Crystal	Space group	Case	Theory	Average volume per atom [A^3/atom]	experimental value
Li4C2PN3	Amm2	+1.2% uniaxial strain along [001]	PET-OMAD-S (machine-learned potential)	14.4	-
Mg$_2$ZnCd$_3$SSe$_5$	P3m1	-	PBE	27.2	-
SiO$_2$ (silica)	P6$_2$22	-	LDA	13.4	volume 13.23 Å³/atom (diffraction)
CuGaZn	Pmmm	-	PET-OMAD-S (machine-learned potential)	15.5	-
GaSn$_2$	Fm$\bar{3}$m	-	PBEsol	26.1	-
HfTiS$_4$	Cmmm	ε$_{biax}$ = +4.5% in the (001) plane	PBE	22.7	-
Sc$_2$InAl$_3$Mg$_3$O$_{12}$	Cm	-	SevenNet-0 (machine-learned potential)	11.2	-
TaTi$_3$C$_4$	Pm$\bar{3}$m	-	PBE	10.5	-
Au$_2$CuGe$_3$	P$\bar{3}$m1	-	PBE	18.7	-
HfZrSi$_2$O$_8$	Pm	-	PBEsol	10.6	-
Si (silicon)	Pm$\bar{3}$m	-	revPBE	16.4	Si (Fd-3m): volume 20.02 Å³/atom (diffraction)
WC-type molybdenum mononitride	P$\bar{6}$m2	uniaxial [1$\bar{1}$00] strain of -1%	PET-MAD-S 1.6 (machine-learned potential)	10.0	unstrained MoN (P63mc): volume 10.01 Å³/atom (diffraction)
TiCr$_2$Ge$_6$	C222	-	PET-OMat-S (machine-learned potential)	14.8	-
hcp Co	P63/mmc	+2.4% biaxial strain in the (0001) plane	r2SCAN	10.9	unstrained Co (P63/mmc): volume 11.07 Å³/atom (diffraction)
InGaAlP3	Imm2	-	GFN1-xTB (tight binding)	23.1	-
CsICl$_2$ (cesium dichloroiodide)	R$\bar{3}$m	-	PBEsol	34.3	volume 35.27 Å³/atom (diffraction)
osbornite (titanium nitride)	-	-	r2SCAN	9.5	volume 9.49 Å³/atom (diffraction)
CrTiCN	Cm	uniaxial [010] strain of +1.2%	PBE	9.4	-
SrSnS2	P21/c	-	SevenNet-0 (machine-learned potential)	27.6	-
Hg$_3$CdS$_2$Te$_2$	P4/mmm	-	MACE-MPA-0 (machine-learned potential)	25.9	-
TaNbO$_5$	I4mm	-	PET-OMAD-S (machine-learned potential)	18.8	-
Hf2ZrTiS8	P-42m	at 5 GPa	LDA	18.2	-
AuCuSn$_2$	Imm2	ε$_{biax}$ = +1% in the (010) plane	PBEsol	20.8	-
BiSi$_2$NbO$_8$	I$\bar{4}$m2	-	PBEsol	11.8	-